Computed values

compound	symmetry	system	functional	result	lab value
M'-YTaO4	P2/c	(010) surface, 16.3 Å film	PBEsol	EA 3.57 eV	-
rhombohedral NaBiF4	R-3m	-	SevenNet-0 (machine-learned potential)	shear modulus (VRH average) 22.65 GPa; Hill-averaged Young's modulus 58.39 GPa; elastic constant C11 96.20 GPa; elastic constant C12 38.78 GPa; elastic constant C13 24.47 GPa; elastic constant C33 61.98 GPa	-
MnP-type PtSi	-	In(Si), 25% In-doped	optB88-vdW	density of states N(E) averaged over approximately E_F ± 0.4 eV 0.228 states/eV per atom	-
Sb2S3	R-3m	sheet, 3 layers	r²SCAN+D3(BJ)	EA 5.07 eV	-
InGaAl2N4	P3m1	(11-20) surface, 6.5 Å film	PBE	average nearest-neighbor distance ⟨d_NN⟩ 1.887 angstrom; film thickness (nucleus to nucleus) 5.443 angstrom; minimum interatomic distance 1.784 angstrom	-
orthorhombic Ag6InSn	Pmm2	Ge(In), 1 out of 4	PET-OMAD-S (machine-learned potential)	substitution energy 0.14 eV	-
LiAlH4	P-43m	(110) surface, 5.7 Å film	AM05	EA 2.32 eV	-
(100) tetragonal Al5P4As surface	I-4	d_slab = 8.8 Å	HSE06	EA 4.46 eV	-
hexagonal YSc3B8	P6/mmm	-	PBEsol	E_form -0.81 eV per atom	-
MnZnO3	R32	La substituting for Mn, 1 in 8	HSE06	total magnetization of the cell 4 μB; maximum local spin moment 2.549 μB	-
θ-TaN	-	-	PBE	cell parameter a 2.952 angstrom; lattice parameter c 2.900 angstrom; volumetric mass density 14.79 g/cc; average nearest-neighbor distance ⟨d_NN⟩ 2.238 angstrom; minimum interatomic distance 2.238 angstrom	a = 2.934, c = 2.883 Å (powder XRD refinement); TaN (phase not stated): density 14.1 g/cm³ (X-ray density)
BiPd	P63/mmc	neutral Pd-on-Bi antisite, 32-atom cell	PBEsol	average outward displacement of the defect's nearest neighbors -0.080 angstrom; maximum host-atom displacement Δr_max 0.089 angstrom	-